When TaW4 (space group R-3m, No. 166) (biaxially strained by +2% in the (11-20) plane) is calculated with OFR2, the average volume per atom is 16.4 A^3/atom.
When IrGe (space group P213, No. 198) is calculated with DFT-LDA, the average volume per atom is 14.2 A^3/atom. Measurements on IrGe (Pnma) find a volume of 15.37 Å³/atom (diffraction).
We ran r²SCAN on InHBr (space group Immm, No. 71) (remark: doubtful: it relaxed to a cell whose proportions differ from the given one's by over 8%) and found that its average volume per atom is 31.2 A^3/atom.
When ScAuS2 (space group P3m1, No. 156) is calculated with HSE, the average volume per atom is 20.7 A^3/atom.
We ran GGA-PBEsol on Ti2P (space group P-62m, No. 189) and found that its average volume per atom is 14.3 A^3/atom.
We ran r²SCAN on Pt9CdIn2 (space group P-3m1, No. 164) and found that its average volume per atom is 16.1 A^3/atom.
When ZrNi2Ag3 (space group P6/mmm, No. 191) is calculated with DFT-LDA, the average volume per atom is 15.7 A^3/atom.
We ran r²SCAN on kagome-staircase Ni3V2O8 and found that its average volume per atom is 10.5 A^3/atom. Measurements on it find a volume of 10.65 Å³/atom (diffraction).
When antiperovskite Li3TeH is calculated with GGA-PBEsol, the average volume per atom is 14.3 A^3/atom.
We ran DFT-LDA on LaAg2Al2 (space group I4/mmm) and found that its average volume per atom is 20.3 A^3/atom.
When tetragonal YOF is calculated with r²SCAN, the average volume per atom is 13.3 A^3/atom. As measured, YOF (R-3m) has a volume of 13.10 Å³/atom (diffraction).
When Cu2MgSiSe2Te2 (space group Fmm2) is calculated with GGA-PBEsol, the average volume per atom is 24.3 A^3/atom.